{"compound": "CaF2", "space_group": "Fm-3m", "experimental value": "volume 13.59 Å³/atom (diffraction)", "method": "LDA", "volume [Å³/atom]": 12.6}
{"compound": "Al2Ga4As3P3", "space_group": "#1", "method": "GFN1-xTB (tight binding)", "volume [Å³/atom]": 22.5}
{"compound": "Zr2HfTiO8", "space_group": "Immm", "method": "GGA-PBE", "volume [Å³/atom]": 12.3}
{"compound": "Ge2SSe", "space_group": "#26", "method": "rev-vdW-DF2", "volume [Å³/atom]": 22.3}
{"compound": "SnSiGe4N8", "space_group": "#12", "method": "PET-OMAD-S (machine-learned potential)", "volume [Å³/atom]": 10.2}
{"compound": "indium gallium antimonide (In3GaSb4)", "space_group": "#38", "method": "r²SCAN+D3(BJ)", "volume [Å³/atom]": 32.8}
{"compound": "Pb3ZrSn2O9", "space_group": "Amm2", "method": "r²SCAN", "volume [Å³/atom]": 14.1}
{"compound": "SbBN2", "space_group": "R3m", "method": "GGA-PBEsol", "volume [Å³/atom]": 10.6}
{"compound": "Al3SbAs2", "space_group": "P3m1", "method": "PET-OMAD-S (machine-learned potential)", "volume [Å³/atom]": 24.9}
{"compound": "TaSiC2", "space_group": "#156", "method": "SevenNet-l3i5 (machine-learned potential)", "volume [Å³/atom]": 12.4}
{"compound": "AlGa4P4As", "space_group": "#8", "method": "r²SCAN", "volume [Å³/atom]": 20.8}
{"compound": "sodium gallium sulfide (NaGaS2)", "space_group": "#122", "method": "PW91", "volume [Å³/atom]": 23.6}
{"compound": "hafnium tantalum carbide (HfTaC2)", "space_group": "#166", "method": "GGA-PBEsol", "volume [Å³/atom]": 11.5}
{"compound": "indium aluminum nitride (InAlN2)", "space_group": "#31", "method": "LDA", "volume [Å³/atom]": 12.5}
{"compound": "dhcp Al", "experimental value": "Al (Fm-3m): volume 16.41 Å³/atom (diffraction)", "method": "PBE+D3", "volume [Å³/atom]": 16.1}
{"compound": "MoW2Ge2Si4", "space_group": "#12", "method": "GGA-PBEsol", "volume [Å³/atom]": 13.9}
{"compound": "manganese nickel titanium oxide (MnNiTi2O6)", "space_group": "#146", "method": "r²SCAN", "remark": "not the ground state", "volume [Å³/atom]": 10.4}
{"compound": "yttrium aluminum nitride (YAl3N4)", "space_group": "#47", "method": "PBE+D2", "volume [Å³/atom]": 10.2}
{"compound": "Cs5ClBr4", "space_group": "#87", "method": "GGA-PBEsol", "volume [Å³/atom]": 45.5}
{"compound": "dhcp Ag", "experimental value": "volume 18.04 Å³/atom (diffraction)", "method": "EAM (force field)", "volume [Å³/atom]": 17.1}
{"compound": "scandium gallium oxide (ScGa3O6)", "space_group": "#146", "method": "LDA", "volume [Å³/atom]": 9.9}
{"compound": "Ru2GeSi", "space_group": "#4", "method": "PET-OMat-S (machine-learned potential)", "volume [Å³/atom]": 14.0}
{"compound": "hafnium zirconium tin oxide (Hf2ZrSnO8)", "space_group": "#121", "method": "PBE+D3(BJ)", "volume [Å³/atom]": 11.4}
{"compound": "scandium yttrium aluminum oxide (ScY2AlO6)", "space_group": "#187", "method": "r²SCAN", "volume [Å³/atom]": 12.7}
{"compound": "GaAl3Sb4", "space_group": "Pm", "method": "LDA", "volume [Å³/atom]": 28.2}
{"compound": "molybdenum vanadium sulfide (MoVS4)", "space_group": "#59", "method": "PBE+D3(BJ)", "volume [Å³/atom]": 16.7}
{"compound": "Sn3SiGe4", "space_group": "#42", "method": "r²SCAN", "volume [Å³/atom]": 26.8}
{"compound": "tin oxide (SnO)", "space_group": "#31", "experimental value": "SnO (P4/nmm): volume 17.48 Å³/atom (diffraction)", "method": "LDA", "volume [Å³/atom]": 17.7}
{"compound": "CdZnSe2", "space_group": "P3m1", "method": "GGA-PBE", "volume [Å³/atom]": 26.6}
{"compound": "FeNiPt2 intermetallic", "space_group": "#123", "method": "EAM (force field)", "volume [Å³/atom]": 12.7}
{"compound": "ilmenite NiTiO3", "space_group": "R-3", "experimental value": "volume 10.08 Å³/atom (diffraction)", "method": "rigid-ion Morse (force field)", "volume [Å³/atom]": 10.4}
{"compound": "MgSiN2", "space_group": "R-3m", "method": "r²SCAN", "volume [Å³/atom]": 8.4}